Computed values

[r2SCAN+rVV10] Ba2BiNbO6 [R-3]: calculated band gap = 2.38 eV; vs lab value: Ba2BiNbO6 (double perovskite, R-3): band gap = 2.8 eV (film, 300 K, UV-vis-NIR absorption)
[DFT (r2SCAN)] InAlSeS2 [Cc]: atomic volume = 26.0 Å3/atom
[DFT (r2SCAN)] Ga4SnO8 [C2/m]: mass density = 5.81 g/cm³, energy relative to competing phases = 10 meV per atom, cohesive energy (E_coh) = 4.90 eV atom⁻¹
[DFT (LDA)] NiIrSi [Pnma]: G = 81 GPa, E = 221 GPa
[DFT (r2SCAN)] RhV2S4 [C2/m]: atomic volume = 16.0 Å3/atom
[DFT (r2SCAN)] Ba3ZnO4 [R-3c], (10-14) surface: surface formation energy = 0.66 J m⁻²
[DFT (r2SCAN)] Ni3RhAl4 [P4/mmm]: atomic volume = 12.1 Å3/atom
[DFT (r2SCAN)] Y2Ge [Pnma]: ΔEf = -0.76 eV atom⁻¹
[hybrid DFT (HSE06)] Ba3SrTa2O9 [P6_3/mmc]: total magnetic moment per atom = 0.00 μB per atom
[r2SCAN+rVV10] Ba2Sb(110) surface [I4/mmm]: WF = 1.96 eV
[DFT (r2SCAN)] LuInO3 [P6_3cm]: electronic part of the relative permittivity at the r²SCAN level = 4.16
[DFT (r2SCAN)] FeCo5 [P-3m1]: atomic volume = 11.1 Å3/atom
[r2SCAN+rVV10] CaLa2In3 [P-3m1]: ΔEf = -0.62 eV atom⁻¹
[derived from Berry phases for the Born charges (r2SCAN+U)] AlVO3 [R-3]: largest principal Born effective charge of V = 3.88 e
[DFT (r2SCAN)] VAlB4 [Immm]: max. atomic moment = 0.87 μB, Js = 0.00 T, absolute DOS spin polarization at EF = 0.00 %, lowest energy among non-FM spin configurations, referenced to FM = -39 meV per magnetic atom
[Boltzmann equation in the hybrid HSE06] Cu2HgSiS4 [Pmn2_1]: coherence fraction κC/κL at room temperature (HSE06, BTE) = 7.85 %, mean relative phonon linewidth at room temperature (HSE06) = 4.4 %, direction-averaged lattice thermal conductivity κ_lat at room temperature from the HSE06 phonon BTE = 1.80 W/mK